DFT results

According to r2SCAN meta-GGA, K$_4$H$_3$F (I4/mmm) (at p = 1.5 GPa) has a cell length a of 5.410 angstrom, a c-axis lattice parameter of 10.86 angstrom, a theoretical density of 1.863 g/cm3, a mean nearest-neighbour (NN) spacing of 2.674 angstrom, a minimum distance from H to its nearest neighbors of 2.705 angstrom and a longest H–X distance (X = first-shell neighbor) of 2.811 angstrom.
At the r2SCAN meta-GGA level, K5CuSb2 (R-3m) shows a cell length a of 5.941 angstrom, a c-axis lattice parameter of 28.10 angstrom, a theoretical density of 2.915 g/cm3 and a mean nearest-neighbour (NN) spacing of 3.158 angstrom.
At the r2SCAN meta-GGA level, CsSbCl$_6$ (R-3) shows a cell length a of 9.739 angstrom, a c-axis lattice parameter of 8.999 angstrom, a theoretical density of 3.150 g/cm3 and a mean nearest-neighbour (NN) spacing of 2.553 angstrom.
According to r2SCAN meta-GGA, Cs$_2$LaBiTe$_4$ (P2/m) has a cell length a of 8.157 angstrom, a unit-cell parameter b of 4.704 angstrom, a c-axis lattice parameter of 9.328 angstrom, a theoretical density of 5.452 g/cm3, a mean nearest-neighbour (NN) spacing of 3.367 angstrom and a conventional unit cell angle β of 106.9 deg.
Measurements on HCoO2 (heterogenite, R-3m) find a density of 4.931 g/cm³ (calculated from X-ray cell). At the r2SCAN+rVV10 level, HCoO$_2$ (Cmc2$_1$) shows a cell length a of 2.830 angstrom, a unit-cell parameter b of 11.74 angstrom, a c-axis lattice parameter of 3.760 angstrom, a theoretical density of 4.890 g/cm3, a mean nearest-neighbour (NN) spacing of 1.448 angstrom and an average bond length from Co to its 6 closest atoms of 1.900 angstrom.
According to r2SCAN meta-GGA, ordered InAl$_{0.5}$Ga$_{0.5}$BN$_3$ (P1) (at p = 4.5 GPa) has a cell length a of 5.191 angstrom, a unit-cell parameter b of 5.277 angstrom, a c-axis lattice parameter of 5.518 angstrom, a theoretical density of 5.508 g/cm3, a mean nearest-neighbour (NN) spacing of 1.625 angstrom and a minimum distance from Al to its nearest neighbors of 1.819 angstrom.
Measurements on H3BOF4 (P-1) find a = 4.758, b = 6.047, c = 6.352 Å (on the paper's own axes). According to r2SCAN+D3(BJ), H$_3$BOF$_4$ (P-1) (remark: doubtful: two programs disagree under rVV10) has a cell length a of 4.456 angstrom.
At the r2SCAN meta-GGA level, Zr$_4$Al (I4/m) shows a cell length a of 7.088 angstrom, a c-axis lattice parameter of 4.313 angstrom, a theoretical density of 6.006 g/cm3, a mean nearest-neighbour (NN) spacing of 3.034 angstrom and an average bond length from Al to its 12 closest atoms of 3.119 angstrom.